Computed values

SevenNet-l3i5 (machine-learned potential) gives Nb5Ag intermetallic (Cmmm) (under uniaxial strain of -1.6% in the [001] direction) an elastic strain energy of 0.727 meV/atom and a σ (uniaxial, tension positive) of -0.796 GPa.
r2SCAN gives double perovskite Ca2CoTeO6 (non-spin-polarized) an a-axis length of 5.394 angstrom, a b of 5.498 angstrom, a c lattice constant of 9.343 angstrom, a crystal density of 5.294 g/cc and a mean distance to the closest neighbouring atom of 2.044 angstrom. As measured, Ca2CoTeO6 (P21/c) has a = 5.457 Å (295 K, X-ray and neutron powder diffraction, on the paper's own axes).
HSE06 gives strontium lead molybdenum oxide (SrPbMo2O8) (I-4) (under uniaxial strain of -1.6% in the [001] direction) a calculated E_gap of 4.33 eV.
r2SCAN gives CaSc2In4 intermetallic (I4/mmm) a density of electronic states g(E) within roughly 0.2 eV on either side of the Fermi level of 0.742 states/eV per atom, a G_VRH of 33.22 GPa, a VRH Young's modulus of 83.84 GPa, an elastic stiffness coefficient c11 of 105.1 GPa, an elastic stiffness coefficient c12 of 45.27 GPa and an elastic stiffness coefficient c13 of 36.55 GPa.